Simulation summary

* orthorhombic Al<sub>6</sub>Cu<sub>4</sub>ScSi<sub>2</sub> (space group Immm, orthorhombic): r2SCAN E<sub>f</sub> -0.16 eV/atom
* SmPdCd (space group P-62m): r2SCAN E<sub>f</sub> -0.73 eV/atom
* VMn2CoSb2 (space group P-4m2): r2SCAN E<sub>f</sub> -0.17 eV/atom
* hexagonal dihafnium selenide (space group P6<sub>3</sub>/mmc, hexagonal): r2SCAN+rVV10 E<sub>f</sub> -0.96 eV/atom
* rhombohedral GaYSe<sub>2</sub> (space group R-3m, rhombohedral): r2SCAN+rVV10 E<sub>f</sub> -1.41 eV/atom
* trigonal lithium hexafluorohafnate (space group P-31m, trigonal): r2SCAN E<sub>f</sub> -3.71 eV/atom
* MnICl (space group Pmmn): r2SCAN+rVV10 E<sub>f</sub> -1.18 eV/atom
* Rb3LuI6 (space group P21/c): r2SCAN+rVV10 E<sub>f</sub> -1.65 eV/atom
* orthorhombic SnNa<sub>2</sub>Te<sub>2</sub> (space group Pnma, orthorhombic): r2SCAN+rVV10 E<sub>f</sub> -0.72 eV/atom
* AlF3 (space group Pm-3m): r2SCAN+rVV10 E<sub>f</sub> -3.89 eV/atom [experiment: AlF3 (R-3c): formation enthalpy = -1505 kJ/mol (298 K)]
* tetragonal Au<sub>2</sub>Os<sub>3</sub>Hf<sub>4</sub>Na (space group P4/mmm, tetragonal): r2SCAN E<sub>f</sub> -0.61 eV/atom
* monoclinic aluminum selenide (space group Cc, monoclinic), spin polarization neglected: HSE06+D3 E<sub>f</sub> -0.96 eV/atom [experiment: Al2Se3 (monoclinic, Cc): formation enthalpy = -566.9 kJ/mol (298.15 K)]
* hexagonal SnCuSc (space group P6<sub>3</sub>mc, hexagonal): r2SCAN E<sub>f</sub> -0.59 eV/atom
* cubic OsCa<sub>2</sub>H<sub>6</sub> (space group Fm-3m, cubic): r2SCAN E<sub>f</sub> -0.71 eV/atom
* KGdO2 (space group R-3m): r2SCAN E<sub>f</sub> -2.92 eV/atom
* PaHfTc2 (space group Fm-3m): r2SCAN+rVV10 E<sub>f</sub> -0.38 eV/atom
* cubic Pd<sub>3</sub>SrH (space group Pm-3m, cubic): r2SCAN+rVV10 E<sub>f</sub> -0.40 eV/atom
* trigonal ScHoCF<sub>2</sub> (space group P3m1, trigonal): r2SCAN E<sub>f</sub> -2.68 eV/atom
* orthorhombic TcMoAs (space group Pnma, orthorhombic): r2SCAN E<sub>f</sub> -0.06 eV/atom
* tetragonal Zn<sub>2</sub>Ir<sub>4</sub>K<sub>5</sub>As<sub>6</sub> (space group I4/mmm, tetragonal): r2SCAN+rVV10 E<sub>f</sub> -0.47 eV/atom
* rhombohedral CdNdPO (space group R-3m, rhombohedral): r2SCAN E<sub>f</sub> -1.91 eV/atom
* orthorhombic Al<sub>2</sub>Rb<sub>2</sub>Si<sub>3</sub>O<sub>10</sub> (space group Fdd2, orthorhombic): r2SCAN E<sub>f</sub> -3.02 eV/atom
* rhombohedral yttrium bromide (space group R-3, rhombohedral): r2SCAN+D4 E<sub>f</sub> -2.15 eV/atom [experiment: formation enthalpy = -845.6 kJ/mol, or -2.191 eV/atom (298 K, solution calorimetry in 4 N HX)]
* triclinic Ga<sub>2</sub>SiO<sub>5</sub> (space group P-1, triclinic): PBEsol E<sub>f</sub> -2.25 eV/atom